Simulation summary

Calculations on cubic Pb2ZrSnO6 (lead zirconium tin oxide) (space group Fm-3m) with HSE06@PBE yield a calculated band gap of 3.67 eV.
Calculations on TlGa2P3 (space group I-4m2) with DFT-PBE yield a calculated band gap of 0.33 eV.
Experimentally, CuInTe2 (I-42d) has a band gap of 1.0 eV. Calculations on CuInTe2 (space group I-42d) with LAK yield a calculated band gap of 0.65 eV.
With DFT (LDA), we obtain for monoclinic Cu2Cd3Sn3O8 (copper cadmium tin oxide) (space group C2) (remark: doubtful: it includes the strain energy of another functional's geometry) a formation energy of -1.07 eV per atom.
Experimentally, BaAg2SnS4 (I222) has a = 6.885, b = 7.122, c = 8.136 Å (single crystal, single-crystal X-ray diffraction, on the paper's own axes) and a density of 4.99 g/cm³ (orthorhombic, single crystal, X-ray density). Calculations on orthorhombic BaAg2SnS4 (barium silver tin sulfide) (space group I222) with DFT-r2SCAN yield a lattice constant a of 6.848 Å, a lattice constant b of 7.239 Å, a lattice constant c of 8.191 Å, a density of 4.908 g/cm³, a mean distance to the nearest neighbour of 2.534 Å and a shortest distance from S to its first shell of neighbours of 2.406 Å.
Calculations on Sm2Cr3Sn4 (space group Cmce) with DFT-PBE (remark: 4f levels left out) yield a calculated gap between filled and empty bands at the mesh's k-points, which can be wider than the band gap (0 if under 0.1 eV) of 0.00 eV.
With DFT (LDA), we obtain for trigonal W3VS7Se (space group P3m1) (under biaxial strain of +1.2% in the (0001) plane) a density of states within about 0.4 eV of the Fermi level of 0.201 states/eV per atom, a spin polarisation near the Fermi level of -12.52 % and a largest spin moment on one atom of 0.478 μB.
With DFT-r2SCAN, we obtain for tetragonal LuVS4 (lutetium vanadium sulfide) (space group I41/amd) (ε = -3% along [110], all other strain components zero) a mean distance to the nearest neighbour of 2.218 Å, a shortest distance from Lu to its first shell of neighbours of 2.709 Å and a longest distance from Lu to its first shell of neighbours of 2.826 Å.
With SevenNet-0+D3(BJ) (machine-learned potential), we obtain for β-GaInO3 a formation energy of -1.83 eV per atom.
With DFT-PBEsol, we obtain for trigonal InGa5N6 (indium gallium nitride) (space group P31m) (under biaxial strain of -2% in the (10-10) plane) a lattice constant c of 5.159 Å, a density of 6.491 g/cm³, a mean distance to the nearest neighbour of 1.939 Å, a shortest distance from Ga to its first shell of neighbours of 1.908 Å, a longest distance from Ga to its first shell of neighbours of 1.967 Å and a strain normal to the (10-10) plane of 1.520 %.
Calculations on monoclinic ordered Ga0.5Al0.5Sb (space group C2/m) with DFT-PBEsol yield a density of states within about 0.2 eV of the Fermi level of 0.347 states/eV per atom and a mean Fermi velocity of 9.655 10⁵ m/s.
With PBE+D3(BJ), we obtain for hexagonal AlB5P6 (space group P-62m) (remark: doubtful) a density of states within about 0.4 eV of the Fermi level of 0.061 states/eV per atom.
With DFT (LDA), we obtain for rock-salt RbF (space group Fm-3m) an electron effective mass of 0.45 electron masses.
With PBE+D3(BJ), we obtain for orthorhombic Mg2H2SnO5 (space group Imm2) an electron effective mass of 0.47 electron masses.
With DFT-PBEsol, we obtain for orthorhombic CdTiH3F3 (space group Pmmm) a longest distance from Cd to its first shell of neighbours of 1.910 Å.
With DFT-PBEsol, we obtain for Sc4GaN5 (space group R3m) (on the lattice of In4GaN5) a calculated band gap of 2.09 eV.
Calculations on TiPbCSn (space group P3m1) with DFT-PBE yield a density of states within about 0.2 eV of the Fermi level of 0.739 states/eV per atom, a spin polarisation near the Fermi level of 21.24 % and a largest spin moment on one atom of 1.404 μB.
Experiment gives unstrained CdTe (F-43m) a highest zone-centre phonon of 141 cm⁻¹ (Raman scattering). Calculations on zinc-blende CdTe (space group F-43m) (+3% biaxial strain in the (111) plane, other dimensions held) with DFT-r2SCAN (remark: without LO-TO splitting) yield a highest zone-center phonon of 126 cm⁻¹.
With r2SCAN+rVV10, we obtain for monoclinic VPtTe4 (vanadium platinum telluride) (space group P2/m) a magnetic moment of 0.30 μB per atom.
With PET-MAD-S 1.6 (machine-learned potential), we obtain for hexagonal HfN (hafnium nitride) (space group P63/mmc) (remark: without LO-TO splitting) a highest zone-center phonon of 631 cm⁻¹.
With DFT-PBE, we obtain for HfTa2C3 (space group C2/m) a volume of 11.6 Å³ per atom.
With WC, we obtain for InGa4 (space group P4/nbm) a calculated band gap of 0.00 eV.
Calculations on orthorhombic RbLuSeTe (space group Pmm2) with DFT-PBE yield a density of 4.332 g/cm³, a mean distance to the nearest neighbour of 2.925 Å, a lattice constant a of 4.504 Å, a lattice constant b of 4.775 Å, a lattice constant c of 8.324 Å and a mean distance from the Rb site to its 4 nearest neighbours of 3.475 Å.
Calculations on tetragonal In2NAs (space group P-4m2) with MACE-MPA-0 (machine-learned potential) yield a lowest optical phonon at the zone centre (negative if imaginary) of 68.34 cm⁻¹.